formula & space group & system & functional & remark & result & lab value \\
\hline
Hg3Zn3S5Te & P3m1, no. 156 & - & PET-OMAD-S (machine-learned potential) & - & C44 18.06 GPa; Poisson's ratio from the Hill-averaged bulk and shear moduli 0.350; longitudinal wave velocity of the polycrystalline aggregate 3.696 km/s; isotropic aggregate V_S 1.775 km/s; Debye temperature from elastic constants 207.3 K & - \\
SnSi3 & P-4m2, no. 115 & at the lattice parameters of GeSi3 & PET-MAD-S 1.6 (machine-learned potential) & - & C44 48.80 GPa; Poisson's ratio from the Hill-averaged bulk and shear moduli 0.356; longitudinal wave velocity of the polycrystalline aggregate 6.551 km/s; isotropic aggregate V_S 3.100 km/s; Debye temperature from elastic constants 377.9 K & - \\
InAlO3 & R3c, no. 161 & - & MACE-MPA-0 (machine-learned potential) & - & C44 84.39 GPa; Poisson's ratio from the Hill-averaged bulk and shear moduli 0.269; longitudinal wave velocity of the polycrystalline aggregate 6.954 km/s; isotropic aggregate V_S 3.909 km/s; Debye temperature from elastic constants 590.3 K & - \\
CuGaBS4 & I-4, no. 82 & - & MACE-MPA-0 (machine-learned potential) & - & C44 32.86 GPa & - \\
FePd3 & P4/mmm & - & PET-OMat-S (machine-learned potential) & not the ground state & C44 81.38 GPa; Poisson's ratio from the Hill-averaged bulk and shear moduli 0.307; longitudinal wave velocity of the polycrystalline aggregate 4.354 km/s; isotropic aggregate V_S 2.300 km/s; Debye temperature from elastic constants 313.3 K & - \\
In2PSb & P-4m2, no. 115 & - & vdW-DF-cx & - & C44 28.98 GPa; Poisson's ratio from the Hill-averaged bulk and shear moduli 0.300; empirically estimated Vickers hardness 3.493 GPa; longitudinal wave velocity of the polycrystalline aggregate 3.957 km/s; isotropic aggregate V_S 2.114 km/s; Debye temperature from elastic constants 224.6 K & - \\
Hg2SSe & P3m1, no. 156 & - & PET-OMat-S (machine-learned potential) & - & C44 13.37 GPa; Poisson's ratio from the Hill-averaged bulk and shear moduli 0.341; longitudinal wave velocity of the polycrystalline aggregate 2.953 km/s; isotropic aggregate V_S 1.450 km/s; Debye temperature from elastic constants 158.0 K & - \\
PbGeC2 & P-4m2, no. 115 & - & PET-OMAD-S (machine-learned potential) & - & C44 91.35 GPa; Poisson's ratio from the Hill-averaged bulk and shear moduli 0.252; longitudinal wave velocity of the polycrystalline aggregate 5.274 km/s; isotropic aggregate V_S 3.037 km/s; Debye temperature from elastic constants 409.2 K & - \\
LiNbO3-type LiTaO3 & - & - & vdW-DF & - & C44 69.06 GPa; Poisson's ratio from the Hill-averaged bulk and shear moduli 0.236; longitudinal wave velocity of the polycrystalline aggregate 5.546 km/s; isotropic aggregate V_S 3.260 km/s; Debye temperature from elastic constants 481.9 K & C44 96 GPa (single crystal, 298 K, constant electric field), Poisson's ratio 0.207 (trigonal, 298 K, Hill average of measured adiabatic single-crystal elastic constants), longitudinal speed of sound 6.19 km/s, transverse speed of sound 3.514 km/s (trigonal, 298 K, Hill average of single-crystal elastic constants), Debye temperature 527.6 K (trigonal, 298 K, from elastic constants, Hill average of single-crystal elastic constants) \\
Ni2Si5 & P4/mmm, no. 123 & - & MACE-MPA-0 (machine-learned potential) & - & C44 52.30 GPa; Poisson's ratio from the Hill-averaged bulk and shear moduli 0.314; longitudinal wave velocity of the polycrystalline aggregate 6.664 km/s; isotropic aggregate V_S 3.467 km/s; Debye temperature from elastic constants 484.2 K & - \\
wurtzite ZnTe & P6_3mc, no. 186 & - & Stillinger-Weber (force field) & - & C44 18.49 GPa & - \\
YScInN3 & P3m1, no. 156 & - & PET-MAD-S 1.6 (machine-learned potential) & - & C44 88.32 GPa; Poisson's ratio from the Hill-averaged bulk and shear moduli 0.246; longitudinal wave velocity of the polycrystalline aggregate 7.078 km/s; isotropic aggregate V_S 4.107 km/s; Debye temperature from elastic constants 579.9 K & - \\
PtCo3GeSi3 & R3, no. 146 & - & PET-OMat-S (machine-learned potential) & - & C44 65.02 GPa; Poisson's ratio from the Hill-averaged bulk and shear moduli 0.343; longitudinal wave velocity of the polycrystalline aggregate 5.580 km/s; isotropic aggregate V_S 2.731 km/s; Debye temperature from elastic constants 396.6 K & - \\
Ag2GaAlTe4 & I-4, no. 82 & - & PET-OMat-S (machine-learned potential) & - & C44 21.88 GPa & - \\
B6AlP7 & R3m, no. 160 & - & PET-MAD-S 1.6 (machine-learned potential) & - & C44 102.5 GPa; Poisson's ratio from the Hill-averaged bulk and shear moduli 0.189; empirically estimated Vickers hardness 17.83 GPa; longitudinal wave velocity of the polycrystalline aggregate 10.33 km/s; isotropic aggregate V_S 6.396 km/s; Debye temperature from elastic constants 900.3 K & - \\
Pt & - & - & DFT (PBE) & - & C44 64.00 GPa; Poisson's ratio from the Hill-averaged bulk and shear moduli 0.397; longitudinal wave velocity of the polycrystalline aggregate 3.953 km/s; isotropic aggregate V_S 1.637 km/s; Debye temperature from elastic constants 220.5 K & C44 76.5 GPa (single crystal, 300 K), Poisson's ratio 0.39 (fcc, 293 K), longitudinal speed of sound 3.96 km/s (polycrystal, 293 K), transverse speed of sound 1730 m/s (293 K), Debye temperature 230 K (moderate-temperature value) \\
NaLiBa2As2 & P-62m & - & PET-OMat-S (machine-learned potential) & - & C44 24.11 GPa & - \\
CaNd2FeO6 & R-3, no. 148 & - & MACE-MPA-0 (machine-learned potential) & - & C44 20.43 GPa & - \\
rock-salt CrN & - & - & DFT-LDA & not the ground state & C44 78.03 GPa; largest atomic spin magnetic moment 1.258 μ_B; Poisson's ratio from the Hill-averaged bulk and shear moduli 0.343; longitudinal wave velocity of the polycrystalline aggregate 8.603 km/s; isotropic aggregate V_S 4.208 km/s; Debye temperature from elastic constants 704.9 K & ordered moment 2.4 μB (for Cr, in the orthorhombic phase below the Néel point, by neutron diffraction); CrN (Fm-3m): Poisson's ratio 0.22 (film) \\
Ta2CrC2 & R-3m, no. 166 & - & PET-OMat-S (machine-learned potential) & - & C44 122.7 GPa; Poisson's ratio from the Hill-averaged bulk and shear moduli 0.264; longitudinal wave velocity of the polycrystalline aggregate 5.692 km/s; isotropic aggregate V_S 3.222 km/s; Debye temperature from elastic constants 467.4 K & - \\
Fe3Co2Pd & P4/mmm, no. 123 & - & PET-OMat-S (machine-learned potential) & - & C44 99.87 GPa & - \\
Sr2ZrSnO6 & Pmm2 & - & rigid-ion Morse (force field) & doubtful & C44 79.06 GPa; Poisson's ratio from the Hill-averaged bulk and shear moduli 0.257; longitudinal wave velocity of the polycrystalline aggregate 7.217 km/s; isotropic aggregate V_S 4.125 km/s; Debye temperature from elastic constants 566.8 K & - \\
AuCuI2 & P3m1, no. 156 & - & PET-OMat-S (machine-learned potential) & - & C44 11.25 GPa & - \\
BaSrAsCl & P4/mmm, no. 123 & - & r2SCAN meta-GGA & - & C44 14.46 GPa; Poisson's ratio from the Hill-averaged bulk and shear moduli 0.242; longitudinal wave velocity of the polycrystalline aggregate 3.984 km/s; isotropic aggregate V_S 2.324 km/s; Debye temperature from elastic constants 239.2 K & - \\
Li3Ga & Fm-3m, no. 225 & - & PBE+D3 & - & C44 34.25 GPa; Poisson's ratio from the Hill-averaged bulk and shear moduli 0.243 & - \\
In2AlBi3 & P3m1, no. 156 & - & MACE-MPA-0 (machine-learned potential) & - & C44 10.18 GPa & - \\
ScGaN2 & P3m1, no. 156 & at the lattice parameters of ScAlN2 & PET-MAD-S 1.6 (machine-learned potential) & - & C44 55.11 GPa & - \\
HfWMo2N4 & P3m1, no. 156 & - & MACE-MPA-0 (machine-learned potential) & - & C44 163.5 GPa; Poisson's ratio from the Hill-averaged bulk and shear moduli 0.297; longitudinal wave velocity of the polycrystalline aggregate 6.795 km/s; isotropic aggregate V_S 3.649 km/s; Debye temperature from elastic constants 553.0 K & - \\
TlGa2P3 & I-4m2, no. 119 & at the lattice parameters of TlIn2P3 & DFT-LDA & doubtful & C44 41.66 GPa; Poisson's ratio from the Hill-averaged bulk and shear moduli 0.120; longitudinal wave velocity of the polycrystalline aggregate 4.101 km/s; isotropic aggregate V_S 2.695 km/s; Debye temperature from elastic constants 298.6 K & - \\
TiNbCo3Al3 & R-3m, no. 166 & - & MACE-MPA-0 (machine-learned potential) & - & C44 51.31 GPa; Poisson's ratio from the Hill-averaged bulk and shear moduli 0.305; longitudinal wave velocity of the polycrystalline aggregate 6.067 km/s; isotropic aggregate V_S 3.215 km/s; Debye temperature from elastic constants 448.0 K & - \\
Au3Ag3Sn2 & P-6m2, no. 187 & - & MACE-MPA-0 (machine-learned potential) & - & C44 14.68 GPa & - \\
L12 TiZn3 & Pm-3m & - & r2SCAN meta-GGA & - & C44 85.20 GPa; Poisson's ratio from the Hill-averaged bulk and shear moduli 0.320; longitudinal wave velocity of the polycrystalline aggregate 5.013 km/s; isotropic aggregate V_S 2.579 km/s; Debye temperature from elastic constants 352.0 K & - \\